DFT results

compound	symmetry	system	expt.	functional	remark	result
rhombohedral SrGeF	#166	+2.25% shear deformation between [1$\bar{1}$00] and [11$\bar{2}$0]	-	r²SCAN	-	computed band gap 0.68 eV
monoclinic Nb-Co-Mo compound NbCo$_{4}$Mo	#12	-	-	r²SCAN	-	density of states within about 0.2 eV of the Fermi level 0.738 states/eV per atom; spin polarisation near the Fermi level -34.44 %; shear modulus (Hill average) 73.69 GPa; Young's modulus (Hill average) 196.7 GPa; largest spin moment on one atom 1.496 μB; Poisson's ratio (Hill average) 0.334
orthorhombic Fe-Pd-Ag compound FePd$_{3}$Ag	#63	-	-	GGA-PBEsol	-	bulk modulus 181 GPa
monoclinic Ta$_{2}$Nb$_{4}$As$_{3}$Bi$_{3}$	#8	under biaxial strain of +3% in the (100) plane, other dimensions fixed	-	PET-OMat-S (machine-learned potential)	-	energy relative to the unstrained cell 34.71 meV/atom; mean in-plane stress, positive in tension 8.274 GPa
monoclinic C$_{6}$N$_{6}$O$_{3}$	#4	-	-	PBEsol+D3(BJ)	-	computed smallest direct gap 2.868 eV
La2NOCl	P3m1	-	-	HSE	-	computed smallest direct gap 3.562 eV
trigonal Ni-Cu-Al compound NiCuAl$_{4}$	#156	-1% (10$\bar{1}$0) biaxial strain	-	GGA-PBEsol	-	volume 13.7 Å³/atom
B2 RuGa	#221	under biaxial strain of +1.5% in the (001) plane, other dimensions fixed	-	r²SCAN	without LO-TO splitting	highest zone-center phonon 202 cm-1
tetragonal Mn-Fe-Ni compound Mn$_{5}$Fe$_{2}$Ni$_{3}$	#123	-	-	LDA (VWN)	-	magnetic moment 1.84 μB/atom
orthorhombic indium gold aluminum antimonide (In$_{3}$AuAl$_{2}$Sb$_{6}$)	#25	-	-	r²SCAN	-	density 5.706 g/cm³; mean distance to the nearest neighbour 2.716 Å; lattice constant a 4.515 Å; lattice constant b 13.57 Å; lattice constant c 6.300 Å; mean distance from the Au site to its 4 nearest neighbours 2.674 Å
Hf4Zr2FeAs2	Amm2	-	-	PBEsol+DMFT	-	largest lasting moment of a d shell in the paramagnet 0.309 μB; largest instantaneous moment of a d shell 1.764 μB; mass enhancement of the quasiparticles 1.092
rhombohedral ordered Cd$_{0.25}$Mg$_{0.75}$O	#166	-	-	r²SCAN	-	formation energy -2.55 eV/atom
SrMoO3	Imma	-	SrMoO3 (perovskite, Pm-3m): density = 6.12 g/cm³ (from unit-cell volume)	GGA-PBEsol	-	lattice constant a 5.585 Å; lattice constant b 7.899 Å; lattice constant c 5.588 Å; density 6.239 g/cm³; mean distance to the nearest neighbour 2.128 Å; shortest distance from Mo to its first shell of neighbours 1.976 Å
tetragonal ordered Sn$_{0.5}$Si$_{6.5}$Pb	#111	+2.4% (001) biaxial strain	-	r²SCAN	-	strain normal to the (001) plane -1.917 %
orthorhombic Rh-Pt compound Rh$_{2}$Pt$_{7}$	#69	-	-	GGA-PBEsol	-	density of states within about 0.2 eV of the Fermi level 1.888 states/eV per atom
scheelite-type yttrium orthovanadate	#88	+2.4% (100) biaxial strain	unstrained YVO4 (I41/amd): volume = 13.28 Å³/atom (diffraction)	HSE	-	volume 12.1 Å³/atom
orthorhombic barium cadmium arsenide (Ba$_{2}$CdAs$_{2}$)	#72	+4.5% shear deformation between [001] and [010]	-	HSE	-	mean distance to the nearest neighbour 2.986 Å; shortest distance from Cd to its first shell of neighbours 2.741 Å; longest distance from Cd to its first shell of neighbours 2.786 Å
Co2Cu3NiAl6	Pm	+1.5% uniaxial strain along [001]	-	PET-OMat-S (machine-learned potential)	-	volume 12.5 Å³/atom
Mg3Zn3Se5Te	P3m1	-	-	GGA-PBEsol	-	electron effective mass 0.14 m_e
tetragonal Ti-Co-Ir-Cu compound TiCoIrCu	#93	-	-	r²SCAN+rVV10	doubtful: it includes the strain energy of another functional's geometry	formation energy -0.30 eV/atom
trigonal barium lead telluride (Ba$_{2}$PbTe$_{3}$)	#164	under biaxial strain of +2% in the (0001) plane, other dimensions fixed	-	HSE	-	mean distance to the nearest neighbour 3.456 Å; shortest distance from Te to its first shell of neighbours 3.377 Å; longest distance from Te to its first shell of neighbours 3.538 Å
rhombohedral Fe-Co compound FeCo	#166	cell parameters taken from FePt	unstrained FeCo (CuZn type, Pm-3m): ordered moment = 3 μB (for Fe, ordered state)	r²SCAN	-	density of states within about 0.2 eV of the Fermi level 0.782 states/eV per atom; mean Fermi velocity 3.584 10⁵ m/s; spin polarisation near the Fermi level -64.51 %; largest spin moment on one atom 3.150 μB
tetragonal cadmium zinc lead selenide (CdZnPbSe$_{4}$)	#82	-	-	HSE	-	computed smallest direct gap 1.097 eV; hole mass (harmonic mean over directions) 0.276 m_e
hexagonal titanium ruthenium carbide (Ti$_{2}$RuC)	#194	-	-	r²SCAN	-	density of states within about 0.2 eV of the Fermi level 0.704 states/eV per atom; shear modulus (Hill average) 74.38 GPa; Young's modulus (Hill average) 200.2 GPa; elastic constant C11 378.8 GPa; elastic constant C12 129.2 GPa; elastic constant C13 130.7 GPa